Relaxed structures from a DFT study of interstitial Ru in GaSb (F-43m)

They can include metastable forms and reference structures, such as a clean host or a free molecule. Learned potentials proposed many of the starting structures, and made any amorphous part.

A periodic cell (Ga27RuSb27, charge +3, net moment 3 μB), relaxed in DD-RSH-CAM with forces of up to 0.12 eV/Å left:
55
Lattice="9.157 0 -9.157 0 9.157 -9.157 9.157 9.157 0" pbc="T T T"
Sb 10.669 10.685 -16.79
Sb 13.748 13.713 -16.797
Sb 16.766 16.793 -16.788
Ga 9.136 6.142 -15.273
Ga 12.187 9.206 -15.248
Sb 16.768 13.713 -13.767
Sb 10.672 7.625 -13.74
Sb 7.622 10.684 -13.727
Sb 13.736 10.712 -13.731
Sb 10.639 13.737 -13.717
Ru 13.755 13.716 -13.683
Sb 13.709 16.84 -13.714
Ga 9.123 3.072 -12.196
Ga 12.195 6.127 -12.21
Ga 6.09 6.162 -12.169
Ga 9.141 9.162 -12.228
Ga 15.256 9.202 -12.191
Ga 12.139 12.231 -12.116
Sb 10.668 4.576 -10.691
Sb 7.64 7.625 -10.658
Sb 13.727 7.624 -10.691
Sb 10.657 10.623 -10.651
Sb 4.567 10.696 -10.683
Sb 16.776 10.688 -10.661
Sb 7.623 13.729 -10.684
Sb 10.665 16.797 -10.655
Sb 13.723 13.736 -10.601
Ga 12.18 3.067 -9.162
Ga 15.268 6.136 -9.169
Ga 6.056 9.155 -9.173
Ga 9.165 12.244 -9.165
Ga 9.136 0.026 -9.14
Ga 6.116 3.054 -9.112
Ga 9.147 6.091 -9.147
Ga 3.022 6.161 -9.113
Ga 12.237 9.161 -9.14
Sb 7.681 10.598 -7.689
Sb 7.618 4.58 -7.6
Sb 4.566 7.643 -7.592
Sb 10.667 7.62 -7.645
Sb 13.719 10.682 -7.604
Sb 10.669 13.732 -7.614
Ga 6.188 12.15 -6.216
Ga 6.109 0.029 -6.103
Ga 3.041 3.081 -6.086
Ga 9.149 3.058 -6.106
Ga 6.096 6.134 -6.081
Ga 12.191 6.154 -6.104
Ga 9.175 9.152 -6.07
Sb 4.568 4.582 -4.569
Sb 7.611 7.642 -4.557
Sb 10.662 10.699 -4.566
Ga 6.097 3.078 -3.054
Ga 3.006 0.042 -3.017
Ga 9.144 6.156 -3.027

A periodic cell (Ga27RuSb27), relaxed in DD-RSH-CAM:
55
Lattice="9.157 0 -9.157 0 9.157 -9.157 9.157 9.157 0" pbc="T T T"
Ga 12.211 12.293 -18.209
Ga 15.298 15.262 -18.213
Sb 10.712 10.681 -16.762
Sb 16.759 16.903 -16.762
Sb 13.833 13.685 -16.631
Ga 9.271 12.295 -15.258
Ga 18.203 15.256 -15.299
Ga 12.522 15.37 -14.956
Sb 16.624 13.69 -13.819
Sb 10.625 7.553 -13.747
Sb 13.743 10.474 -13.743
Sb 7.736 10.818 -13.693
Ru 13.735 13.501 -13.728
Sb 13.733 17.338 -13.735
Sb 10.845 13.699 -13.642
Ga 14.938 15.369 -12.518
Ga 12.189 6.079 -12.195
Ga 9.07 9.057 -12.228
Ga 12.182 11.943 -12.181
Ga 18.205 12.29 -12.206
Ga 9.265 15.263 -12.163
Sb 7.497 7.47 -10.812
Sb 13.643 13.685 -10.834
Sb 10.655 4.577 -10.658
Sb 16.762 10.678 -10.704
Sb 10.713 16.904 -10.701
Sb 13.745 7.556 -10.637
Sb 10.634 10.504 -10.647
Sb 4.624 10.815 -10.581
Sb 7.691 13.77 -10.624
Ga 15.264 12.29 -9.257
Ga 12.172 15.256 -9.255
Ga 9.158 0.05 -9.151
Ga 9.153 6.168 -9.161
Ga 6.087 9.059 -9.236
Ga 9.161 12.124 -9.163
Ga 12.227 9.062 -9.085
Sb 7.661 4.575 -7.654
Sb 4.568 7.554 -7.681
Sb 7.687 10.499 -7.685
Sb 13.689 10.813 -7.734
Sb 10.619 13.768 -7.688
Sb 10.811 7.472 -7.517
Ga 6.183 0.326 -6.182
Ga 3.015 3.13 -6.138
Ga 6.124 6.078 -6.121
Ga 3.014 9.038 -6.141
Ga 9.245 9.055 -6.091
Ga 6.151 11.943 -6.143
Sb 4.577 4.589 -4.58
Sb 7.69 7.553 -4.57
Sb 10.575 10.815 -4.622
Ga 2.97 0.326 -2.973
Ga 6.14 3.133 -3.019
Ga 6.148 9.04 -3.018

A periodic cell (Ga27RuSb27, charge -1, net moment 3 μB), relaxed in DD-RSH-CAM with forces of up to 0.12 eV/Å left:
55
Lattice="9.157 0 -9.157 0 9.157 -9.157 9.157 9.157 0" pbc="T T T"
Sb 16.684 16.856 -16.902
Sb 10.637 10.708 -16.837
Sb 13.663 13.779 -16.824
Ga 9.142 6.327 -15.284
Ga 12.17 9.203 -15.296
Ga 15.072 12.191 -15.226
Sb 7.595 10.706 -13.792
Sb 10.648 13.758 -13.782
Sb 16.724 13.812 -13.803
Sb 13.684 16.844 -13.79
Sb 10.723 7.672 -13.712
Sb 13.681 10.636 -13.671
Ga 9.138 9.201 -12.262
Ga 18.258 12.274 -12.267
Ga 12.243 6.158 -12.187
Ga 15.214 9.106 -12.179
Ga 12.186 12.248 -12.242
Ga 15.208 15.324 -12.248
Sb 7.607 13.774 -10.771
Sb 10.655 4.618 -10.73
Sb 7.601 7.688 -10.728
Sb 10.761 10.633 -10.746
Sb 16.754 10.717 -10.744
Sb 4.532 10.755 -10.74
Sb 13.712 13.787 -10.717
Sb 10.64 16.843 -10.746
Sb 13.813 7.544 -10.621
Ga 9.202 12.185 -9.356
Ga 12.166 3.088 -9.173
Ga 9.13 6.146 -9.203
Ga 12.257 9.104 -9.215
Ga 6.055 9.216 -9.217
Ga 18.273 9.194 -9.193
Ga 15.23 12.231 -9.201
Ru 6.125 15.165 -9.152
Ga 12.18 15.323 -9.222
Sb 7.594 4.619 -7.68
Sb 4.545 7.685 -7.673
Sb 10.646 7.683 -7.67
Sb 13.687 10.72 -7.674
Sb 7.574 10.776 -7.695
Ga 7.55 13.833 -7.726
Sb 10.623 13.811 -7.706
Ga 9.118 3.077 -6.155
Ga 9.104 9.226 -6.169
Ga 15.237 9.195 -6.158
Ga 12.16 12.275 -6.172
Ga 6.071 6.145 -6.144
Ga 12.155 6.133 -6.137
Sb 4.542 4.618 -4.619
Sb 7.603 7.683 -4.628
Sb 10.634 10.752 -4.638
Ga 6.099 3.086 -3.109
Ga 9.136 6.132 -3.118
Ga 12.168 9.22 -3.105

A periodic cell (Ga27RuSb27, charge -1, net moment 3 μB), relaxed in HSE06 with forces of up to 0.10 eV/Å left:
55
Lattice="9.157 0 -9.157 0 9.157 -9.157 9.157 9.157 0" pbc="T T T"
Sb 16.688 16.857 -16.898
Sb 10.637 10.707 -16.831
Sb 13.661 13.779 -16.832
Ga 9.143 6.315 -15.282
Ga 12.171 9.201 -15.294
Ga 15.081 12.194 -15.232
Sb 7.6 10.706 -13.793
Sb 10.652 13.757 -13.78
Sb 16.723 13.809 -13.793
Sb 13.685 16.843 -13.788
Sb 10.711 7.674 -13.72
Sb 13.683 10.648 -13.686
Ga 9.137 9.201 -12.26
Ga 18.264 12.271 -12.266
Ga 12.237 6.16 -12.193
Ga 15.21 9.117 -12.185
Ga 12.186 12.245 -12.243
Ga 15.206 15.322 -12.245
Sb 7.599 13.776 -10.772
Sb 10.655 4.623 -10.728
Sb 7.602 7.685 -10.729
Sb 10.747 10.646 -10.744
Sb 4.534 10.748 -10.738
Sb 16.752 10.722 -10.743
Sb 13.71 13.782 -10.72
Sb 10.642 16.841 -10.744
Sb 13.81 7.546 -10.625
Ga 9.196 12.189 -9.348
Ga 12.163 3.084 -9.178
Ga 9.129 6.147 -9.201
Ga 12.251 9.115 -9.219
Ga 6.056 9.21 -9.218
Ga 18.275 9.198 -9.195
Ga 15.229 12.234 -9.2
Ga 12.184 15.321 -9.222
Ru 6.131 15.168 -9.145
Sb 7.595 4.62 -7.678
Sb 4.545 7.684 -7.673
Sb 10.65 7.682 -7.674
Sb 13.687 10.723 -7.676
Sb 7.576 10.762 -7.695
Ga 7.544 13.835 -7.731
Sb 10.633 13.809 -7.708
Ga 9.119 3.079 -6.153
Ga 9.11 9.219 -6.164
Ga 15.235 9.197 -6.155
Ga 12.162 12.273 -6.166
Ga 6.071 6.146 -6.144
Ga 12.158 6.133 -6.137
Sb 4.545 4.621 -4.618
Sb 7.6 7.682 -4.624
Sb 10.638 10.746 -4.635
Ga 6.096 3.081 -3.111
Ga 9.136 6.132 -3.117
Ga 12.168 9.217 -3.104

A periodic cell (Ga27RuSb27, atomic moments summing to 1.8 μB), relaxed in r2SCAN+rVV10 with forces of up to 0.15 eV/Å left:
55
Lattice="9.157 0 -9.157 0 9.157 -9.157 9.157 9.157 0" pbc="T T T"
Ga 15.269 15.263 -18.306
Sb 10.684 10.686 -16.789
Sb 13.74 13.731 -16.794
Sb 16.792 16.794 -16.789
Ga 9.163 12.203 -15.263
Ga 18.305 15.261 -15.265
Ga 15.266 18.309 -15.268
Sb 10.686 7.628 -13.746
Sb 7.631 10.682 -13.741
Sb 13.749 10.666 -13.745
Sb 10.661 13.748 -13.728
Sb 16.793 13.73 -13.736
Ru 13.703 13.764 -13.694
Sb 13.733 16.809 -13.734
Ga 6.103 6.109 -12.198
Ga 9.155 9.146 -12.224
Ga 6.109 12.209 -12.211
Ga 12.197 12.204 -12.193
Sb 10.69 4.576 -10.69
Sb 7.636 7.626 -10.684
Sb 13.746 7.627 -10.685
Sb 4.579 10.687 -10.688
Sb 10.684 10.666 -10.69
Sb 16.792 10.685 -10.681
Sb 7.63 13.737 -10.68
Sb 13.729 13.745 -10.652
Sb 10.681 16.798 -10.677
Ga 9.157 0.005 -9.152
Ga 9.157 6.088 -9.16
Ga 6.095 9.146 -9.165
Ga 12.22 9.148 -9.161
Ga 3.051 12.203 -9.159
Ga 9.167 12.205 -9.169
Ga 15.265 12.201 -9.158
Ga 3.034 6.113 -9.148
Sb 7.649 10.661 -7.655
Sb 7.63 4.573 -7.629
Sb 4.576 7.63 -7.63
Sb 10.678 7.628 -7.642
Sb 13.736 10.681 -7.633
Sb 10.676 13.732 -7.628
Ga 3.055 3.051 -6.108
Ga 6.107 6.103 -6.104
Ga 12.197 6.114 -6.109
Ga 9.163 9.148 -6.1
Ga 3.05 9.16 -6.111
Ga 6.132 12.178 -6.13
Sb 4.58 4.578 -4.58
Sb 7.631 7.632 -4.576
Sb 10.685 10.685 -4.582
Ga 3.057 6.105 -3.056
Ga 9.159 12.201 -3.051
Ga 3.046 0.001 -3.047
Ga 9.154 6.116 -3.036
Ga 6.114 9.159 -3.047
